Calculated properties

- Hf3Si3N8 (space group R3, no. 146), O incorporated on the N sublattice (O_N) (next to 3 Si), 1/16 substitution: PBEsol length of lattice vector a 9.197 Å, unit-cell parameter c 6.682 Å, average nearest-neighbor distance at the 3-coordinate dopant site 1.881 Å, relative change in volume per atom 1.637 %
- MgZnSe2 (space group P3m1, no. 156): PBE0@PBE calculated minimum direct band gap 3.200 eV
- 2H-Si(10-10), slab thickness 6.7 Å, H-passivated: PBE0@PBE (remark: doubtful: differences from other cells or methods may come from unequal k-meshes, smearings or other settings) calculated energy band gap 2.45 eV; vs experiment: bulk Si (4H, P63/mmc): optical gap 1.2 eV (single crystal)
- body-centered cubic Mo: PBE volume 15.8 A^3/atom; vs experiment: volume 15.59 Å³/atom (diffraction)
- BaSrSi4 (space group P2/m, no. 10), Rb incorporated on the Ba sublattice (Rb_Ba), 1/4 substitution: PBEsol substitutional energy 1.61 eV
- Sn3SiGe4 (space group P3m1, no. 156), neutral Sn-site vacancy (V_Sn) (site 1 of 3), pure-element reservoirs, 32-atom supercell: PET-OMat-S (machine-learned potential) energy of formation 1.73 eV
- Ga2TeSe (space group R3m, no. 160), sheet, layer count 2: r²SCAN+D3(BJ) (remark: doubtful) electron affinity 4.47 eV
- NiAs-type VP: PBEsol volume 13.0 A^3/atom; vs experiment: volume 13.62 Å³/atom (diffraction)